Computed values

* ErMn2Ge2 (space group I4/mmm): r²SCAN formation energy -0.56 eV per atom
* MgBe2H6 (space group Ibam): HSE B (HSE06) 19 GPa, HSE06 shear modulus G 11 GPa, Young's modulus calculated with HSE06 28 GPa
* Hf3TiN4 (space group Pm-3m): r²SCAN maximum local moment m_max 0.24 μ_B, net magnetization 0.00 T, magnitude of the spin polarization at the Fermi level 0.00 %, FM stabilisation energy against the most favourable competing order -13 meV per magnetic atom
* Fe4CoGa (space group P3m1): r²SCAN formation energy -0.11 eV per atom
* CuBe4Al (space group F-43m): r²SCAN density ρ 3.70 g cm⁻³, formation energy ΔEcp relative to the most competing phases 6 meV atom⁻¹, cohesion energy 3.87 eV per atom, density of states at the Fermi level 0.12 per eV per atom
* Sr2BN2Br (space group R-3m): r²SCAN shear modulus of elasticity 17 GPa, tensile modulus 47 GPa
* Hg4TeS3 (space group Pmn21): r²SCAN+rVV10 formation energy -0.18 eV per atom
* MgNb2O6 (space group Pbcn): HSE calculated direct band gap 5.30 eV, density ρ 5.00 g cm⁻³, formation energy ΔEcp relative to the most competing phases -43 meV atom⁻¹; vs measured: optical gap = 4.2 eV (single crystal, 15 K, optical absorption edge), density = 4.99 g/cm³ (magnocolumbite)
* CsB6 (space group Pm-3m): r²SCAN bulk elastic modulus 134 GPa
* MnN (space group F-43m): r²SCAN+rVV10 maximum local moment m_max 2.80 μ_B, net magnetization 0.00 T, magnitude of the spin polarization at the Fermi level 0.00 %, FM stabilisation energy against the most favourable competing order -150 meV per magnetic atom; vs measured: MnN (θ, tetragonally distorted rocksalt, I4/mmm): ordered moment = 3.3 μB (for Mn, 298 K, neutron powder diffraction)
* Na2ZrGe2O7 (space group P-1): r²SCAN average volume per atom 13.4 Å^3/atom
* Bi2Sb2S3 (space group R-3m), (0001) surface: r²SCAN+rVV10 surface energy per unit area 0.18 J/m^2
* KNa2BO3 (space group Pmmn): diffusion Monte Carlo on cohesion (with LDA's fixed nodes, against r²SCAN) diffusion Monte Carlo correction to the cohesive energy 0.00 eV per atom
* Fe2CoSn (space group F-43m), (110) slab: r²SCAN vacuum work function 4.50 eV
* CdZn4S5 (space group Imm2): r²SCAN average volume per atom 20.6 Å^3/atom
* Nb3Se2 (space group I4/mmm): PBEsol+DMFT at 600 K with a fixed double counting minimum of the magnetic-ion character at the VBM and at the CBM (DMFT, 0 if gapless or if the gap is set by a wide band) 0.00 %
* Sr2CuGaO3S (space group P4/nmm): r²SCAN density ρ 5.50 g cm⁻³, formation energy ΔEcp relative to the most competing phases 15 meV atom⁻¹, cohesion energy 4.94 eV per atom
* Fe6Ga (space group C2/m), (31-1) slab: r²SCAN surface energy per unit area 2.38 J/m^2
* ErNi3Si (space group I4mm): r²SCAN average volume per atom 14.0 Å^3/atom
* Ti2N2F (space group I4/mmm): r²SCAN α²F-weighted log-average phonon energy from r2SCAN 38.7 meV, intrinsic London penetration depth calculated with r²SCAN 57 nm, ξ_clean (r²SCAN) 56 nm, spread of SC gap Δ(k) over the FS, r2SCAN 71 %, electron–phonon coupling constant times mean square phonon energy in r2SCAN 1233 meV²
* CaTi2SnO6 (space group Pmm2): r²SCAN average volume per atom 13.2 Å^3/atom
* Ba2NiH5 (space group P4/nmm), double counting: fixed, bands: pbesol, kelvin: 600: PBEsol+DMFT at 600 K with a fixed double counting, paramagnetic DMFT gap in the paramagnetic phase 0.0 eV, largest persistent on-site moment along one axis in the paramagnetic DMFT solution 0.44 μ_B, maximum root-mean-square z component of the instantaneous local moment in DMFT 0.98 μ_B
* Sc9Ga3O2 (space group P-3m1): r²SCAN shear modulus of elasticity 58.6 GPa, tensile modulus 146 GPa
* BaMg2Al2N4 (space group Cm): r²SCAN formation energy -1.20 eV per atom
* ScNi3Si2 (space group C2/m), (11-3) slab: r²SCAN surface energy per unit area 1.80 J/m^2
* SrCaTe2 (space group R-3m): r²SCAN density ρ 4.54 g cm⁻³, cohesion energy 4.08 eV per atom
* BaCo2(AsO4)2 (space group R-3): r²SCAN (remark: the magnetic order is undecided) maximum local moment m_max 2.58 μ_B, net magnetization 0.41 T, FM stabilisation energy against the most favourable competing order -1 meV per magnetic atom; vs measured: ordered moment = 2.5 μB (single crystal, for Co, 1.8 K, VSM)
* Ti4FeSb2 (space group I4/mcm): r²SCAN average volume per atom 18.6 Å^3/atom
* Sn2Te3 (space group R-3m), (0001) slab: r²SCAN+rVV10 vacuum work function 4.94 eV
* nickelskutterudite (NiAs3), (110) slab, no spin: r²SCAN surface energy per unit area 0.70 J/m^2
* Ce2Ru2Pb (space group Cmmm): r²SCAN average volume per atom 22.5 Å^3/atom
* YNiSn3 (space group Pbcm): r²SCAN average volume per atom 22.6 Å^3/atom